Computed values

SnGe4CSi14 (space group P1) was studied in DFT (r2SCAN), where its cell volume per atom equals 20 Å^3/atom.

Within r2SCAN+rVV10, Mo1 Pb2 (space group P6_422) (remark: doubtful: it includes the strain energy of another functional's geometry) is found to have a formation energy per atom of 0.7 eV per atom.

Within AM05, a bismuth atom occupying an antimony lattice site in geversite (platinum diantimonide) (6.25% Bi) is found to have an average DOS within approximately ±0.4 eV of the Fermi level of 0.196 states/eV per atom.

Within DFT (r2SCAN), copper is found to have an average DOS within approximately ±0.2 eV of the Fermi level of 0.286 states/eV per atom and an average vF of 11.38 10⁵ m/s.

Within PET-OMat-S (machine-learned potential), Al5 Co1 (space group P2/m) is found to have a B0 of 100 GPa.

Within PET-MAD-S 1.6 (machine-learned potential), K8Sb5P (space group Cm) is found to have a transverse wave speed cT in a polycrystalline solid of 1.843 km/s and a Debye temperature derived from elastic moduli of 180.6 K.

Within DFT (r2SCAN), a neutral Pd-on-Hg antisite in Pd2SbHg (space group Fm-3m) (32-atom cell) (remark: doubtful) is found to have an average DOS within approximately ±0.4 eV of the Fermi level of 0.339 states/eV per atom.

Ga2 Li1 Ru1 (space group Fm-3m) was studied in PET-OMAD-S (machine-learned potential), where its cell volume per atom equals 13 Å^3/atom. In the lab, it shows a volume of 14.03 Å³/atom (diffraction).

The (11-20) surface of VSnH (space group P-6m2) (4.9 Å film) was studied in DFT (PBEsol), where its γ_surf equals 1.4 J m⁻².

Within HSE06@PBE, a (001) slab of OI-hafnium(IV) oxide (10.1 Å film) is found to have a calculated smallest direct gap of 5.175 eV. Experiment gives bulk HfO2 (monoclinic, P21/c) a smallest direct gap of 5.61 eV (powder, 300 K, diffuse reflectance).

Be10HfZr (space group P6/mmm) was studied in DFT (r2SCAN), where its average DOS within approximately ±0.4 eV of the Fermi level equals 0.223 states/eV per atom.

Al2 O6 Sc1 Y1 (space group R32) was studied in RPBE, where its mh* (harmonic average over directions) equals 0.951 m_0.

An iron atom occupying a rhenium lattice site in B1 Re2 (space group I4/mcm) (1 in 16) was studied in PET-OMat-S (machine-learned potential), where its substitution energy E_sub equals -0.1 eV.

Within MACE-MPA-0 (machine-learned potential), Ge1 O4 Si1 (space group P2_1) is found to have a cell volume per atom of 16 Å^3/atom.

Within PBE+U, an antimony atom occupying a lead lattice site in tetragonal lead(II) titanate (25% Sb) is found to have a total spin magnetic moment of the cell of 1 μB and a largest local magnetic moment (spin contribution) of 0.273 μB.

Within DFT (PBEsol), C1 Ge1 Si10 (space group Cm) (remark: doubtful: it includes the strain energy of another functional's geometry) is found to have a formation energy per atom of 0.1 eV per atom.

A (11-20) slab of C2 Si1 Zr1 (space group P3m1) (5.0 Å film) was studied in DFT (PBEsol), where its work function equals 3.6 eV.

Within DFT (PBEsol), a phosphorus atom occupying a tellurium lattice site (site 2 of 4) in a sheet of Mo1 Te4 W1 (6.25% P) is found to have an average DOS within approximately ±0.4 eV of the Fermi level of 0.286 states/eV per atom.

A (001) slab of sodium hexafluoroarsenate(V) (space group Fm-3m) (8.1 Å film) was studied in hybrid DFT (HSE06), where its calculated band-gap energy equals 7.7 eV.

Neutral antisite phosphorus on the ruthenium sublattice in P1 Ru1 Sc1 (space group P-62m) (27-atom cell) was studied in DFT (PBEsol), where its average outward relaxation of the first-neighbor shell around the defect equals 0.007 Å and its maximum change in position of a host atom equals 0.308 Å.

Within DFT (r2SCAN), SnSi (space group P1) is found to have an average DOS within approximately ±0.4 eV of the Fermi level of 0.101 states/eV per atom.

A sheet of Mo2S3Se (space group P21/m) (2 layers) was studied in r2SCAN+D3(BJ), where its ionization potential equals 5.2 eV.

Within DFT (PBE), the (11-20) surface of Cd5S4Se (space group R3m) (8.5 Å film) is found to have an average nearest-neighbor distance ⟨dNN⟩ of 2.518 Å, a z_max − z_min of the slab's atomic positions of 7.096 Å and a shortest interatomic distance of 2.486 Å.

Within DFT (PBE), a sulfur atom occupying an oxygen lattice site (4-fold site) in monoclinic zirconium(IV) oxide (1 in 16) is found to have an a-axis length of 5.287 Å, a b lattice parameter of 5.287 Å, a lattice parameter c of 5.600 Å, a ⟨dNN⟩ (dopant site, 4-fold coordination) of 2.584 Å and a relative change in volume per atom of 4.395 %.